Al3PAs2 in P3m1, -3% uniaxial strain along [11-20] by DFT (PBE) => cell parameter a 4.001 angstrom, cell parameter along the c axis 19.70 angstrom, crystal density 3.249 g cm⁻³, avg. NN distance r_NN 2.418 angstrom, min. Al–1NN distance 2.388 angstrom, maximum first-shell bond length around aluminum 2.478 angstrom
Ni3Sn2Sb2 (nickel tin antimonide) in Cm, -2% biaxial strain in the (001) plane by DFT-LDA => cell parameter a 11.79 angstrom, lattice parameter b 3.912 angstrom, cell parameter along the c axis 5.312 angstrom, crystal density 9.152 g cm⁻³, avg. NN distance r_NN 2.519 angstrom, min. Sn–1NN distance 2.469 angstrom
GeBi3SbTe7 in P3m1 by rev-vdW-DF2 => cell parameter a 4.373 angstrom, cell parameter along the c axis 24.00 angstrom, crystal density 7.164 g cm⁻³, avg. NN distance r_NN 3.071 angstrom
ordered Cd0.4Hg0.2Zn0.4S in Cm by DFT (PBE) => cell parameter a 13.41 angstrom, lattice parameter b 4.037 angstrom, cell parameter along the c axis 9.970 angstrom, crystal density 5.038 g cm⁻³, avg. NN distance r_NN 2.442 angstrom, conventional unit cell angle β 119.0 °
Sr2TiRuO6 in P4/mmm, -1.5% biaxial strain in the (001) plane by DFT (PBE) => cell parameter a 5.530 angstrom, cell parameter along the c axis 3.931 angstrom, crystal density 5.804 g cm⁻³, avg. NN distance r_NN 2.111 angstrom, min. Ru–1NN distance 1.965 angstrom, maximum first-shell bond length around ruthenium 1.974 angstrom
Ni3Ga2Sn2 intermetallic in Cm, +2% uniaxial strain along [100] by DFT (PBE) => cell parameter a 12.11 angstrom, lattice parameter b 3.957 angstrom, cell parameter along the c axis 5.054 angstrom, crystal density 7.879 g cm⁻³, avg. NN distance r_NN 2.513 angstrom, min. Ni–1NN distance 2.483 angstrom
NbMoO5 (niobium molybdenum oxide) in Amm2, -1% biaxial strain in the (010) plane by DFT (PBEsol) => cell parameter a 3.758 angstrom, lattice parameter b 3.856 angstrom, cell parameter along the c axis 12.73 angstrom, crystal density 4.840 g cm⁻³, avg. NN distance r_NN 1.889 angstrom, min. O–1NN distance 1.817 angstrom
ordered MnS0.5Se0.5 in C2/m, -0.8% uniaxial strain along [001] by DFT (PBEsol) => cell parameter a 6.310 angstrom, lattice parameter b 3.663 angstrom, cell parameter along the c axis 6.292 angstrom, crystal density 5.358 g cm⁻³, avg. NN distance r_NN 2.537 angstrom, min. S–1NN distance 2.509 angstrom
MoNbTi2O8 (molybdenum niobium titanium oxide) in C2/m by DFT (PBEsol) => cell parameter a 9.443 angstrom, lattice parameter b 5.851 angstrom, cell parameter along the c axis 4.722 angstrom, crystal density 5.253 g cm⁻³, avg. NN distance r_NN 1.972 angstrom, conventional unit cell angle β 91.40 °
In2AsSb in P-4m2 by DFT (PBEsol) => cell parameter a 5.577 angstrom, cell parameter along the c axis 3.133 angstrom, crystal density 7.264 g cm⁻³, avg. NN distance r_NN 2.872 angstrom
Y2Sc2GaN5 (yttrium scandium gallium nitride) in R3m, -3% biaxial strain in the (0001) plane by DFT (PBEsol) => cell parameter a 3.165 angstrom, cell parameter along the c axis 39.83 angstrom, crystal density 5.876 g cm⁻³, avg. NN distance r_NN 2.231 angstrom, min. N–1NN distance 2.160 angstrom, maximum first-shell bond length around nitrogen 2.346 angstrom
LiSr3NbO6 (lithium strontium niobium oxide) in R-3c by DFT (PBE) => cell parameter a 9.873 angstrom, cell parameter along the c axis 11.25 angstrom, crystal density 4.811 g cm⁻³, avg. NN distance r_NN 2.167 angstrom
Hf3W3C5 (hafnium tungsten carbide) in Cm, +0.5% biaxial strain in the (001) plane by r2SCAN meta-GGA => cell parameter a 5.503 angstrom, lattice parameter b 9.514 angstrom, cell parameter along the c axis 5.482 angstrom, crystal density 14.10 g cm⁻³, avg. NN distance r_NN 2.126 angstrom, min. W–1NN distance 2.065 angstrom
ordered ScIn0.5Ga0.5O3 in R3 by DFT (PBE) => cell parameter a 5.333 angstrom, cell parameter along the c axis 14.32 angstrom, crystal density 5.232 g cm⁻³, avg. NN distance r_NN 2.038 angstrom, min. Ga–1NN distance 1.982 angstrom, maximum first-shell bond length around gallium 2.123 angstrom
ordered Hf0.5Zr0.5AsP in Pm, -2.4% uniaxial strain along [100] by DFT (PBE) => cell parameter a 6.517 angstrom, lattice parameter b 3.638 angstrom, cell parameter along the c axis 8.970 angstrom, crystal density 7.520 g cm⁻³, avg. NN distance r_NN 2.640 angstrom, min. As–1NN distance 2.562 angstrom
MoSeTe in R3m by PBE+D3(BJ) => cell parameter a 3.393 angstrom, cell parameter along the c axis 19.65 angstrom, crystal density 7.691 g cm⁻³, avg. NN distance r_NN 2.595 angstrom, min. Mo–1NN distance 2.537 angstrom, maximum first-shell bond length around molybdenum 2.712 angstrom
LaGa2 intermetallic in P6/mmm, +0.5% biaxial strain in the (0001) plane by DFT (PBEsol) => cell parameter a 4.318 angstrom, cell parameter along the c axis 4.349 angstrom, crystal density 6.583 g cm⁻³, avg. NN distance r_NN 2.765 angstrom, min. La–1NN distance 3.308 angstrom, maximum first-shell bond length around lanthanum 3.308 angstrom; vs measured: unstrained LaGa2 (AlB2 type (C32), P6/mmm): a = 4.33, c = 4.41 Å
rhombohedral lanthanum ferrite, no spin by DFT (PBE) => cell parameter a 5.491 angstrom, cell parameter along the c axis 13.07 angstrom, crystal density 7.087 g cm⁻³, avg. NN distance r_NN 2.043 angstrom; vs measured: LaFeO3 (orthorhombic perovskite, Pbnm setting, Pnma): density = 6.656 g/cm³ (X-ray density)
In2Fe2CSe in P4mm, +1.6% biaxial strain in the (001) plane by DFT (PBEsol) => cell parameter a 3.628 angstrom, crystal density 6.823 g cm⁻³, avg. NN distance r_NN 2.337 angstrom, min. In–1NN distance 2.807 angstrom, strain along the (001) plane normal -1.890 %
Pb2Se2VO8Cl in P21 by r2SCAN meta-GGA => cell parameter a 8.389 angstrom, lattice parameter b 5.298 angstrom, cell parameter along the c axis 10.73 angstrom, crystal density 5.907 g cm⁻³, avg. NN distance r_NN 1.905 angstrom, conventional unit cell angle β 112.0 °; vs measured: a = 8.333, b = 5.317, c = 10.71 Å (single crystal, 293 K, single-crystal X-ray diffraction, on the paper's own axes); Pb2Se2VO8Cl (monoclinic): density = 5.926 g/cm³ (calculated from X-ray cell)
ordered Sc0.5In0.5N in P4/mmm by DFT (PBEsol) => cell parameter a 3.217 angstrom, cell parameter along the c axis 4.602 angstrom, crystal density 6.548 g cm⁻³, avg. NN distance r_NN 2.274 angstrom
ordered WS0.5Se1.5 in Pmn21, -0.75% biaxial strain in the (001) plane by PBE+D3(BJ) => cell parameter a 3.224 angstrom, lattice parameter b 5.580 angstrom, cell parameter along the c axis 12.70 angstrom, crystal density 9.257 g cm⁻³, avg. NN distance r_NN 2.467 angstrom, min. W–1NN distance 2.402 angstrom
NiAs-type SnPt in P63/mmc by DFT (PBEsol) => cell parameter a 4.125 angstrom, cell parameter along the c axis 5.441 angstrom, crystal density 13.00 g cm⁻³, avg. NN distance r_NN 2.731 angstrom, min. Sn–1NN distance 2.743 angstrom, maximum first-shell bond length around tin 2.743 angstrom; vs measured: a = 4.103, c = 5.428 Å (NiAs type), density = 13.18 g/cm³ (niggliite, nickeline group)
SnGe in P-6m2 by DFT (PBEsol) => cell parameter a 4.306 angstrom, cell parameter along the c axis 7.105 angstrom, crystal density 5.571 g cm⁻³, avg. NN distance r_NN 2.559 angstrom, min. Sn–1NN distance 2.643 angstrom, maximum first-shell bond length around tin 2.835 angstrom
ordered Ga0.5Al0.5Sb0.25As0.75 in Cm, +1.5% biaxial strain in the (010) plane by DFT (PBE) => cell parameter a 13.94 angstrom, lattice parameter b 4.111 angstrom, cell parameter along the c axis 7.281 angstrom, crystal density 4.363 g cm⁻³, avg. NN distance r_NN 2.528 angstrom, min. Ga–1NN distance 2.494 angstrom
ordered ZnSe0.5Te0.5 in P-4m2 by DFT (PBEsol) => cell parameter a 4.146 angstrom, cell parameter along the c axis 5.834 angstrom, crystal density 5.587 g cm⁻³, avg. NN distance r_NN 2.504 angstrom, min. Te–1NN distance 2.600 angstrom, maximum first-shell bond length around tellurium 2.600 angstrom
ordered AgPTe1.5S1.5 in Cm by DFT (PBE) => cell parameter a 12.03 angstrom, lattice parameter b 7.377 angstrom, cell parameter along the c axis 7.992 angstrom, crystal density 4.384 g cm⁻³, avg. NN distance r_NN 2.323 angstrom, conventional unit cell angle β 126.1 °
SrHf5 intermetallic in P2/m by r2SCAN meta-GGA => cell parameter a 6.122 angstrom, lattice parameter b 3.180 angstrom, cell parameter along the c axis 7.812 angstrom, crystal density 10.76 g cm⁻³, avg. NN distance r_NN 3.055 angstrom, conventional unit cell angle β 96.14 °
tantalum pentoxide in Cmmm by DFT (PBEsol) => cell parameter a 3.849 angstrom, lattice parameter b 13.01 angstrom, cell parameter along the c axis 3.868 angstrom, crystal density 7.575 g cm⁻³, avg. NN distance r_NN 1.937 angstrom, min. Ta–1NN distance 1.904 angstrom; vs measured: Ta2O5 (phase not stated): density = 8.2 g/cm³ (given as specific gravity)
PbSi2Ge3 in P3m1 by DFT (PBE) => cell parameter a 4.127 angstrom, cell parameter along the c axis 10.34 angstrom, crystal density 5.241 g cm⁻³, avg. NN distance r_NN 2.481 angstrom, min. Si–1NN distance 2.415 angstrom, maximum first-shell bond length around silicon 2.501 angstrom
BaMn2Sb2 (barium manganese antimonide) in I4/mmm by DFT (PBEsol) (remark: not the ground state) => cell parameter a 4.442 angstrom, cell parameter along the c axis 12.53 angstrom, crystal density 6.594 g cm⁻³, avg. NN distance r_NN 2.830 angstrom, min. Mn–1NN distance 2.646 angstrom, maximum first-shell bond length around manganese 2.646 angstrom; vs measured: a = 4.397, c = 14.33 Å (tetragonal ThCr2Si2-type, single crystal, 300 K, single-crystal XRD)
ordered Hf0.5Zr0.5SeTe, 2D slab by DFT (PBE) => cell parameter a 3.874 angstrom, lattice parameter b 6.707 angstrom, avg. NN distance r_NN 2.753 angstrom, height difference Δz between the highest and lowest atoms 3.368 angstrom, min. Se–1NN distance 2.662 angstrom, maximum first-shell bond length around selenium 2.696 angstrom